First-principles data

HSE06+D3(BJ) predicts that Ga substituting for Zn in ZnN2F2 (C2/m) (1 in 7) (remark: doubtful: it includes the strain energy of another functional's geometry) has a substitution energy of 1.9 eV.
WC gives intermetallic TiWNiCu (P4mm) a maximum atom-resolved spin moment of 0.000 Bohr magnetons.
SevenNet-0 (machine-learned potential) gives Nb4InC2P (P-6m2) a G_Hill of 52.26 GPa, an E_VRH of 142.4 GPa, a second-order elastic constant C11 of 228.3 GPa, a second-order elastic constant C12 of 119.6 GPa, a second-order elastic constant C13 of 150.2 GPa and a second-order elastic constant C33 of 282.3 GPa.
PET-MAD-S 1.6 (machine-learned potential) predicts that Zn2CdIn3P3Se3 (Cm) has a G_Hill of 26.43 GPa, an E_VRH of 69.06 GPa, a frequency of the highest optical mode at Γ in the computed cell of 349.8 cm-1, an enthalpy of mixing ΔH_mix from the R3m end members CdInPSe and ZnInPSe of -1.96 meV per atom, a Poisson's ratio νH in the Hill approximation of 0.306 and a speed of sound (longitudinal, polycrystalline) of 4.340 km s⁻¹.
HSE06 predicts that substitutional Cd on the Ge site in hafnium cobalt germanide Hf4Co7Ge6 (Im-3m) (1 in 12) has a N(E) within ~0.4 eV of EF of 0.115 states/eV per atom.
HSE06 gives a (10-10)-oriented surface of calcium antimonide CaSb (P63/mmc) (8.2 Å film) an electron affinity (EA) of 2.9 eV.
HSE06 predicts that the neutral Ga vacancy (site 4 of 6) in Ga6Al2N3As5 (P1) (32-atom cell, from the pure elements) (remark: doubtful: it includes the strain energy of another functional's geometry) has a formation energy E_f of 2.2 eV.
PBEsol predicts that a (11-20)-oriented surface of manganese cobalt silicide Mn3Co3Si2 (R3m) (9.8 Å film) (remark: doubtful) has a calculated energy band gap of 0.0 eV.
r2SCAN+SOC gives a neutral Sc-on-Pd antisite in ScPdAuZn (F-43m) (32-atom cell, from the pure elements) a formation energy E_f of 1.3 eV.
PBEsol predicts that substitutional W on the Nb site in Cr3Si-type Nb3Rh (1 in 24) has a substitution energy of 0.5 eV.
r2SCAN+SOC predicts that a neutral Ge-on-Si antisite defect (site 1 of 3) in GeSi3C (R-3m) (40-atom cell, from the pure elements) has a formation energy E_f of 0.2 eV.
r2SCAN predicts that a (10-10)-oriented surface of lanthanum aluminum antimonide La6AlSb2 (P-62m) (14.7 Å film) has a mean nearest-neighbour (NN) spacing of 3.214 Å, a film thickness (nucleus to nucleus) of 13.05 Å and a smallest interatomic separation of 3.119 Å.
r2SCAN+D3(BJ)-ATM+SOC predicts that Hf6N2O (P-31m) has a N(E) within ~0.4 eV of EF of 0.591 states/eV per atom.
LDA predicts that a (001)-oriented surface of Cs2MoO2S2 (C2/c) (8.7 Å film) has an ionization potential (IP) of 5.5 eV.
HSE06 gives substitutional As on the N site (next to 5 In and 1 Sc) in ordered Sc0.5In0.5N (Pmma) (1 in 16) a substitution energy of 3.2 eV.
HSE06 gives a neutral Ti-on-Hf antisite in HfTiMo2N2 (Pm) (24-atom cell, from the pure elements) (remark: doubtful: it includes the strain energy of another functional's geometry) a formation energy E_f of -0.3 eV.
HSE06 gives a (10-10)-oriented surface of copper gold oxide CuAuO2 (P63/mmc) (5.2 Å film) (remark: doubtful) a work function of 6.3 eV.
r2SCAN+rVV10 predicts that ordered MoS0.5Te1.25Se0.25 (Pm) has a hole effective mass (harmonic mean over directions) of 1.715 m_e, a G_Hill of 29.81 GPa, an E_VRH of 72.54 GPa, an enthalpy of mixing ΔH_mix from the Pmn21 end members Mo2STe3 and Mo2SSe3 of 0.634 meV per atom and a Poisson's ratio νH in the Hill approximation of 0.217.
r2SCAN predicts that ordered Ta0.25Nb0.75Ru (I4/mmm) has a formation enthalpy of -0.3 eV atom⁻¹.
r2SCAN predicts that substitutional Lu on the Cd site in cadmium oxide CdO (Fm-3m) (12.5% Lu) has a unit cell dimension a of 4.756 Å, a mean dopant–neighbour distance over the 6 closest atoms of 2.285 Å and a volume change per atom of 2.031 %.
HSE06 gives substitutional Sn on the Ge site in titanium germanide Ti5Ge3 (P-31m) (1 in 18) a substitution energy of 1.3 eV.
PBEsol gives a neutral Mg self-interstitial in ordered Mg0.2Cd0.4Zn0.4O (Cm) (30-atom cell, from the pure elements) a formation energy E_f of -0.2 eV.
HSE06 predicts that the neutral Cl vacancy in thallium cadmium chromium chloride TlCdCrCl6 (P312) (27-atom cell) (remark: doubtful) has a calculated largest eigenvalue gap in the neighborhood of the Fermi level of 2.373 eV.
r2SCAN-L gives chalcopyrite AgAlS2 (I-42d) a calculated largest eigenvalue gap in the neighborhood of the Fermi level of 2.243 eV and a calculated ε(lowest unoccupied) − ε(highest occupied) of 2.243 eV. When it is measured, the band gap is 3.13 eV (single crystal, room-temperature gap).